{"formula": "rhombohedral Zn₂BaLi₆", "sg": "R3̄m", "xc": "r2SCAN meta-GGA", "net moment [μB per atom]": 0.00}
{"formula": "TlPb2Bi", "sg": "P4/mmm", "xc": "r2SCAN+rVV10", "density [g/cm³]": 11.21, "energy above competing phases [meV/atom]": 37, "cohesive energy [eV/atom]": 2.75, "states at Fermi level [per eV per atom]": 0.48}
{"formula": "C15 Bi₂Rb", "xc": "anisotropic Eliashberg theory in PBEsol", "superconducting temperature by anisotropic Eliashberg theory [K]": 3.5, "expt.": "superconducting temperature = 4.25 K"}
{"formula": "SrCu2Sb2", "sg": "P4/nmm", "xc": "r2SCAN meta-GGA", "density [g/cm³]": 6.79, "energy above competing phases [meV/atom]": -2, "cohesive energy [eV/atom]": 3.44, "states at Fermi level [per eV per atom]": 0.29}
{"formula": "perovskite VNaF₃", "xc": "derived from harmonic phonons (r2SCAN+U, with PBEsol+U's Born charges)", "harmonic heat capacity per volume at 298 K by r2SCAN+U [MJ/(m³·K)]": 2.94}
{"formula": "monoclinic CsAsS₂", "sg": "C2/m", "xc": "HSE06 hybrid DFT", "volume [Å³ per atom]": 34.6}
{"formula": "monoclinic Zn₂Li₃SbO₆", "sg": "C2/m", "xc": "r2SCAN meta-GGA", "energy of formation [eV per atom]": -1.88}
{"formula": "trigonal magnesium phosphide", "sg": "P3̄m1", "xc": "r2SCAN meta-GGA", "mean electron mass [electron masses]": 0.35}
{"formula": "monoclinic B₂P₂O₇F₂", "sg": "C2", "xc": "HSE06 hybrid DFT", "calculated band gap [eV]": 8.32}
{"formula": "cubic Na₃KCl₄", "sg": "Pm3̄m", "xc": "HSE06 hybrid DFT", "calculated least direct gap [eV]": 6.29}
{"formula": "trigonal Sn₄Cu₃Se₂I₇", "sg": "P3m1", "xc": "a calculation of effective masses (r2SCAN on HSE06+D3's structure, without spin-orbit coupling)", "hole mass in the lightest direction [mₑ]": 0.21, "hole mass in the heaviest direction [mₑ]": 20.22, "holes' distance to the next band at their edge [eV]": 0.14, "electrons' least distance to the next band, among the states near their edge [eV]": 0.49, "holes' least distance to the next band, among the states near their edge [eV]": 0.07}
{"formula": "tetragonal Pt₂CaGe₂", "sg": "I4/mmm", "xc": "r2SCAN meta-GGA", "energy of formation [eV per atom]": -0.78}
{"formula": "orthorhombic Ag₂Na₄Se₃", "sg": "Imm2", "xc": "HSE06 hybrid DFT", "calculated band gap [eV]": 2.47}
{"formula": "Sn3PI3", "sg": "R3m", "xc": "HSE06 hybrid DFT", "calculated band gap [eV]": 1.19}
{"formula": "rhombohedral Zr₂AgN₂I₂", "sg": "R3̄m", "xc": "r2SCAN+rVV10", "volume [Å³ per atom]": 20.1}
{"formula": "tetragonal Mn₂K₂AsP", "sg": "P4mm", "xc": "r2SCAN, averaged at 300 K", "mean hole mass [mₑ]": 0.78}
{"formula": "Sr2CdMoO6", "sg": "C2/m", "xc": "r2SCAN meta-GGA", "remark": "without LO-TO splitting", "top optical phonon [cm⁻¹]": 796}
{"formula": "orthorhombic CaTlI₃", "sg": "Cmcm", "xc": "HSE06 hybrid DFT", "calculated least direct gap [eV]": 4.23}
{"formula": "hexagonal IrMgSb", "sg": "P6₃/mmc", "xc": "r2SCAN+rVV10", "net moment [μB per atom]": 0.00}
{"formula": "tetragonal BiPbAsTe", "sg": "P4/mmm", "xc": "vdW-DF3-opt2", "volume [Å³ per atom]": 30.6}
{"formula": "orthorhombic hafnium oxide", "sg": "Pca2₁", "xc": "HSE06 hybrid DFT", "calculated least direct gap [eV]": 6.35, "density [g/cm³]": 10.46, "energy above competing phases [meV/atom]": 24, "expt.": "HfO2 (monoclinic, P21/c): smallest direct gap = 5.61 eV (powder, 300 K, diffuse reflectance); HfO2 (phase not stated): density = 10.108 g/cm³ (X-ray diffraction)"}
{"formula": "orthorhombic MgCaGeO₄", "sg": "Pnma", "case": "temperature: 300", "xc": "Boltzmann equation in PET-MAD, on a structure that the potential relaxed and DFT didn't", "share of the lattice thermal conductivity that is tunnelling between modes at 300 K by the Boltzmann equation in a learned potential [%]": 5, "share of the heat-carrying phonons' scattering that is by four-phonon collisions at 300 K by the Boltzmann equation in a learned potential [%]": 3, "free path beyond which half of the heat is carried at 300 K by the Boltzmann equation in a learned potential [nm]": 38.3}
{"formula": "NaCrVO6", "sg": "P3", "xc": "r2SCAN meta-GGA", "net moment [μB per atom]": 0.00}
{"formula": "orthorhombic AlCdSbSe", "sg": "Pmn2₁", "xc": "r2SCAN+rVV10", "density [g/cm³]": 4.95, "energy above competing phases [meV/atom]": -12, "cohesive energy [eV/atom]": 3.15}